Calculated properties

When cubic ScNbO4 in #216 is calculated with DD-r2SCANH, the calculated band gap E_g is 8.78 eV. Experiment gives ScNbO4 (monoclinic wolframite-type, P2/c) a band gap of 4.8 eV (powder, UV-vis diffuse reflectance).
When orthorhombic ScAuCu in #63 is calculated with r2SCAN+rVV10, the electronic density of states near the Fermi level (within about 0.2 eV) is 0.482 states/eV per atom.
We ran PBEsol on hexagonal Ta3AsP2 in #187 and found that its ρλ perpendicular to the c-axis is 58.28 10⁻¹⁶ Ω m², its c-axis resistivity–mean free path product is 45.06 10⁻¹⁶ Ω m², its Poisson's ratio from the Hill-averaged bulk and shear moduli is 0.243, its aggregate compressional wave velocity V_P is 5.650 km s⁻¹, its transverse elastic wave velocity in the polycrystal is 3.291 km s⁻¹ and its elastic Debye temperature θ_D is 431.7 K.
We ran HISS+SOC on tetragonal SrCuSn in #129 and found that its electronic density of states near the Fermi level (within about 0.2 eV) is 0.435 states/eV per atom.
We ran SevenNet-0 (machine-learned potential) on monoclinic MgMn5SSe5 in #8 (remark: not the ground state) and found that its ΔE_f is -0.50 eV atom⁻¹.
When rhombohedral Sr2Pt3Zn in #166 is calculated with TM, the calculated band gap E_g is 0.00 eV.
When Ti5In in P-62m (-1% biaxial strain in the (0001) plane) is calculated with HSE06, the lowest ω_opt(Γ) (< 0 if imaginary) is 120.3 cm-1.
When cubic TaRhNi4 in #216 is calculated with PBEsol, the electronic density of states near the Fermi level (within about 0.2 eV) is 1.122 states/eV per atom, the Voigt–Reuss–Hill shear modulus is 124.7 GPa, the Hill-averaged Young's modulus is 323.0 GPa, the elastic constant C11 is 423.9 GPa, the elastic constant C12 is 182.6 GPa and the elastic constant C44 is 127.4 GPa.
When tetragonal ordered Sn0.5Ge0.5O2 in #119 (-2.4% isotropic strain within the (001) plane) is calculated with rigid-ion Morse (force field), the E(ε) − E(0) is 15.39 meV per atom and the ⟨σ_∥⟩ (tension positive) is -8.864 GPa.
When zinc-blende BeS in F-43m (+1% uniaxial strain along [001]) is calculated with PBEsol on HSE06 bands with spin–orbit coupling, the direction-averaged μ_e at 300 K is 512.0 cm²/Vs, the μ_n (∥ stress, 300 K) is 647.4 cm²/Vs, the average electron mobility perpendicular to the stress at 300 K is 444.3 cm²/Vs, the 300 K hole mobility μ_p, avg. over crystal directions is 145.4 cm²/Vs, the longitudinal hole mobility μ_h (along the stress, T = 300 K) is 145.6 cm²/Vs and the μ_p (⊥ stress, avg., 300 K) is 145.2 cm²/Vs.
When monoclinic Hf2ZrVN2 in #6 is calculated with r2SCAN, the dimensionless electron–phonon coupling λ_el-ph is 0.388 and the electron mean free path at 300 K is 4.492 nm.
When Mg4MnSe2Te3 in Imm2 is calculated with HSE06 (remark: not the ground state), the largest atomic spin magnetic moment is 4.655 μ_B.